1. orthorhombic Ca$_{2}$IrPd$_{7}$Al$_{2}$ in Pmmm: DFT (r2SCAN) shear modulus 49 GPa, Young's modulus 130 GPa
2. orthorhombic Ba$_{2}$InSbSe$_{5}$ in Cmc2$_{1}$: hybrid DFT (HSE06) theoretical band gap 1.49 eV [observed: band gap 1.92 eV (powder)]
3. trigonal HgAs$_{2}$ in P$\bar{3}$m1: r2SCAN+rVV10 theoretical band gap 0.23 eV
4. tetragonal Mn$_{5}$Ga$_{2}$Si in I4/mmm: DFT (r2SCAN) (remark: the magnetic order is undecided) largest atomic moment 3.53 μB, magnetisation 0.76 T, size of the spin polarisation at Fermi level 20 %, lead of parallel spins over the best other order -59 meV per magnetic atom